{"formula": "tetragonal lithium barium gallium phosphide LiBaGaP2", "sg": "No. 119", "xc": "MACE-MPA-0 (machine-learned potential)", "bulk modulus [GPa]": 45}
{"formula": "GeSn4SiN8", "sg": "Pm", "xc": "MACE-MPA-0 (machine-learned potential)", "bulk modulus [GPa]": 139}
{"formula": "orthorhombic Ti2V2Si3Ge", "sg": "No. 42", "xc": "PET-OMat-S (machine-learned potential)", "bulk modulus [GPa]": 142}
{"formula": "rhombohedral Al2CTe", "sg": "No. 160", "xc": "PBE", "bulk modulus [GPa]": 60}
{"formula": "tetragonal HfZr3Si4S4", "sg": "No. 107", "xc": "PET-OMat-S+D3(BJ) (machine-learned potential)", "bulk modulus [GPa]": 132}
{"formula": "BiSb3Te6", "sg": "Pm", "measured": "BiSb3Te6 (alloy, R-3m): bulk modulus 39 GPa (ultrasonic pulse-echo)", "xc": "PET-OMat-S+D3(BJ) (machine-learned potential)", "bulk modulus [GPa]": 30}
{"formula": "MoO3", "sg": "P6/mmm", "xc": "r2SCAN", "bulk modulus [GPa]": 177}
{"formula": "Sn3PbS4", "sg": "Pm-3m", "xc": "LDA", "bulk modulus [GPa]": 68}
{"formula": "trigonal hafnium zirconium nitride HfZr2N3", "sg": "No. 164", "xc": "PET-MAD-S 1.6 (machine-learned potential)", "bulk modulus [GPa]": 210}
{"formula": "orthorhombic Bi2S2ICl", "sg": "No. 31", "xc": "SevenNet-0+D3(BJ) (machine-learned potential)", "bulk modulus [GPa]": 22}
{"formula": "CdZnSb3I", "sg": "Cc", "xc": "PET-MAD-S 1.6+D3(BJ) (machine-learned potential)", "bulk modulus [GPa]": 30}
{"formula": "W2MoSi6", "sg": "C222", "xc": "SevenNet-0 (machine-learned potential)", "bulk modulus [GPa]": 207}
{"formula": "orthorhombic Co-Ni-Pt-Cu compound Co4NiPt2Cu5", "sg": "No. 25", "xc": "EAM (force field)", "bulk modulus [GPa]": 162}
{"formula": "monoclinic Al3As2PO12", "sg": "No. 5", "xc": "MACE-MPA-0+D3(BJ) (machine-learned potential)", "bulk modulus [GPa]": 33}
{"formula": "trigonal strontium cadmium zinc arsenide SrCdZnAs2", "sg": "No. 156", "xc": "PET-OMAD-S (machine-learned potential)", "bulk modulus [GPa]": 54}
{"formula": "monoclinic Mn-Fe compound Mn2Fe3", "sg": "No. 12", "measured": "Mn2Fe3 (alloy, Fm-3m): bulk modulus 123 GPa (293 K, ultrasonic pulse-echo overlap)", "xc": "MACE-MPA-0 (machine-learned potential)", "bulk modulus [GPa]": 95}
{"formula": "cubic Ge7C", "sg": "No. 215", "xc": "PBE", "bulk modulus [GPa]": 72}
{"formula": "L10 PdAu", "sg": "P4/mmm", "xc": "r2SCAN", "bulk modulus [GPa]": 170}
{"formula": "monoclinic Co-Ni-Cu-Sn compound CoNiCuSn", "sg": "No. 11", "xc": "MACE-MPA-0 (machine-learned potential)", "bulk modulus [GPa]": 146}
{"formula": "monoclinic platinum nickel silicide Pt3Ni5Si8", "sg": "No. 6", "xc": "PET-OMat-S (machine-learned potential)", "bulk modulus [GPa]": 169}
{"formula": "trigonal TiAsCl", "sg": "No. 156", "xc": "PBE+D3(BJ)", "bulk modulus [GPa]": 36}
{"formula": "orthorhombic ZnSiO3", "sg": "No. 44", "measured": "ZnSiO3 (ilmenite): bulk modulus 216 GPa (K' assumed 4, static compression XRD)", "xc": "SevenNet-0 (machine-learned potential)", "bulk modulus [GPa]": 170}
{"formula": "trigonal Bi3Te2Se", "sg": "No. 156", "xc": "GFN1-xTB (tight binding)", "bulk modulus [GPa]": 73}
{"formula": "monoclinic LaBr2Cl", "sg": "No. 6", "xc": "PBEsol", "bulk modulus [GPa]": 33}
{"formula": "orthorhombic hafnium tantalum silicide HfTa2Si6", "sg": "No. 21", "xc": "SevenNet-0 (machine-learned potential)", "bulk modulus [GPa]": 157}
{"formula": "trigonal Fe-Co-Pd compound FeCo3Pd2", "sg": "No. 156", "xc": "PET-OMat-S (machine-learned potential)", "bulk modulus [GPa]": 157}
{"formula": "cubic cesium rubidium hydride Cs3RbH4", "sg": "No. 221", "xc": "PBEsol", "bulk modulus [GPa]": 11}
{"formula": "rhombohedral ScSbSe2Te", "sg": "No. 160", "xc": "LDA", "bulk modulus [GPa]": 44}
{"formula": "monoclinic Sc2GeSiO7", "sg": "No. 8", "xc": "r2SCAN", "bulk modulus [GPa]": 158}
{"formula": "orthorhombic hafnium niobium carbide HfNbC2", "sg": "No. 59", "xc": "SevenNet-l3i5 (machine-learned potential)", "bulk modulus [GPa]": 265}
{"formula": "rhombohedral NbSiC2", "sg": "No. 160", "xc": "PET-MAD-S 1.6 (machine-learned potential)", "bulk modulus [GPa]": 198}
{"formula": "rhombohedral LaBiScAlO6", "sg": "No. 146", "xc": "MACE-MPA-0+D3(BJ) (machine-learned potential)", "bulk modulus [GPa]": 145}